Computed values

Crystal	Space group	Case	measured	Functional	Remark	Result
scheelite-type CaMoO4	I41/a	-	highest zone-centre phonon = 880 cm⁻¹ (scheelite, powder, Raman)	rev-vdW-DF2	without LO-TO splitting	highest zone-center phonon frequency 864 cm-1
CsCl-type cesium iodide	-	-	shear modulus = 7.3 GPa (CsCl type), Young's modulus = 18 GPa (cubic, 293 K, polycrystal average from single-crystal data), Poisson's ratio = 0.27 (cubic, polycrystal, 293 K), C11 = 24.5 GPa (CsCl structure, single crystal, 298 K, adiabatic, ultrasonic), C12 = 6.7 GPa (CsCl type, single crystal, 298 K)	vdW-DF-cx	-	isotropic shear modulus 8.83 GPa; isotropic Young's modulus 21.5 GPa; isotropic Poisson's ratio 0.219; elastic constant C11 25.1 GPa; elastic constant C12 6.6 GPa; elastic constant C13 6.6 GPa
Cs$_{2}$Ba$_{3}$(P$_{2}$O$_{7}$)$_{2}$	P2$_{1}$2$_{1}$2$_{1}$	-	-	PBE+D3	-	computed least direct gap 4.95 eV
alpha-tin selenide	Pnma	-	static permittivity = 45 (orthorhombic, distorted NaCl)	r2SCAN+rVV10	-	static dielectric constant 30.5
LaNiO2	P4/mmm	-	-	BLYP	in its own antiferromagnetic order	net magnetic moment 0.00 μB/atom
RbBa$_{2}$P$_{5}$O$_{15}$	Pc	structure from r2SCAN relaxation	-	HSE06 hybrid DFT	-	computed band gap 7.14 eV
niobium iron antimonide	F-43m	-	-	BLYP	-	bulk modulus 145 GPa
rock-salt vanadium nitride	Fm-3m	-	VN (Fm-3m): C44 = 133 GPa (film, line-focus acoustic microscopy)	HSE06 hybrid DFT	-	elastic constant C33 645 GPa; elastic constant C44 154 GPa; elastic constant C66 154 GPa
uranium trisilicide	Pm-3m	-	-	revPBE+D3	-	spin moment of U 0.00 μB
bismuth zinc oxyborate	Pba2	-	volume = 12.13 Å³/atom (293 K, diffraction)	revTPSS	-	volume 12.2 Å³/atom
RuGa2	Fddd	-	-	BEEF-vdW	-	volume 14.7 Å³/atom
SnP$_{2}$S$_{6}$	R3	-	band gap = 2.3 eV (layered rhombohedral R3, single crystal, UV-Vis-NIR transmission)	r2SCANh	-	computed band gap 2.20 eV
BaLa$_{2}$In$_{2}$Se$_{7}$	Pbam	-	-	BEEF-vdW	-	volume 28.9 Å³/atom
Bi$_{4}$O$_{3}$(BO$_{3}$)$_{2}$	P2$_{1}$/c	-	volume = 13.55 Å³/atom (diffraction)	revPBE+D3	-	volume 13.7 Å³/atom
monazite-type strontium chromate	-	-	-	r2SCAN0	-	computed least direct gap 5.52 eV
cadmium chromium sulfide thiospinel	-	-	optical gap = 1.57 eV (spinel, optical measurements)	HSE06 hybrid DFT	-	computed band gap 1.97 eV
neodymium hexaboride	Pm-3m	-	bulk modulus = 205 GPa (200 K, from elastic constants)	optB86b-vdW	-	bulk modulus 177 GPa
spinel cadmium ferrite	Fd-3m	-	-	RPBE	-	volume 12.5 Å³/atom
dicobalt boride	I4/mcm	-	a = 5.016, c = 4.221 Å (C16 type)	BEEF-vdW	-	lattice constant a 4.978 Å; lattice constant c 4.287 Å
NaNO2	Imm2	-	bulk modulus = 21.9 GPa (single crystal, X-ray diffraction in a diamond anvil cell)	PBEsol, Reuss's bound at 300 K, on the crystal relaxed again in that	-	bulk modulus 19 GPa
rock-salt hafnium carbide	Fm-3m	-	C44 = 180 GPa (B1 NaCl, 298 K)	r2SCAN+D4	-	elastic constant C33 528 GPa; elastic constant C44 190 GPa; elastic constant C66 190 GPa
europium(II) tungstate	I4$_{1}$/a	structure from r2SCAN relaxation	-	r2SCAN with independent particles and HSE06's gap	at long wavelengths	refractive index 2.44; birefringence 0.112
α-antimony telluride	-	geometry: r2SCAN-rVV10	band gap = 0.2 eV (layered quintuple-layer structure, scanning tunneling spectroscopy)	CAM-B3LYP	-	computed band gap 2.26 eV
bismuthinite (bismuth sulfide)	Pnma	-	Young's modulus = 41.5 GPa	MS2	-	isotropic shear modulus 17.0 GPa; isotropic Young's modulus 43.1 GPa; isotropic Poisson's ratio 0.265; elastic constant C11 33.1 GPa; elastic constant C12 18.7 GPa; elastic constant C13 14.4 GPa